Task: estimate the optB86b-vdW result for pyrite-type OsTe2.
Answer: formation enthalpy -0.05 eV atom⁻¹

Q: What does r²SCAN+D4 give for HfPtSn (F-43m)?
A: The formation enthalpy is -1.08 eV atom⁻¹.

Task: estimate the optB86b-vdW result for CuDyGe (P6_3mc).
Answer: formation enthalpy -0.73 eV atom⁻¹

Q: What does vdW-DF-cx give for BaI4O12Pd (P1)?
A: The formation enthalpy is -0.77 eV atom⁻¹.

Task: estimate the DFT-PBEsol result for CoZr2 (I4/mcm).
Answer: formation enthalpy -0.28 eV atom⁻¹
When it is measured, the formation enthalpy is -79.3 kJ/mol (by direct synthesis calorimetry).

Q: What does r²SCAN+D4 give for Re4Si7 (Cm)?
A: The formation enthalpy is -0.45 eV atom⁻¹.

Task: estimate the BEEF-vdW result for CrB-type ScSi.
Answer: formation enthalpy -0.81 eV atom⁻¹

Q: What does BEEF-vdW, with its ensemble's spread give for Br3Mo (Pmmn)?
A: The formation enthalpy is -0.60 eV atom⁻¹.
Experiment gives Br3Mo (phase not stated) a formation enthalpy of -283.7 kJ/mol (298.15 K, equilibrium measurements).

Task: estimate the optB86b-vdW result for A15 IrV3.
Answer: formation enthalpy -0.50 eV atom⁻¹

Task: estimate the r²SCAN+rVV10 result for AlCaN3Si (Cc).
Answer: formation enthalpy -1.58 eV atom⁻¹

Q: What does HSE06+D3 give for RbSn2Br5 (I4/mcm)?
A: The formation enthalpy is -1.15 eV atom⁻¹.

Task: estimate the DFT-PBEsol result for calcite-type BO3V.
Answer: formation enthalpy -2.37 eV atom⁻¹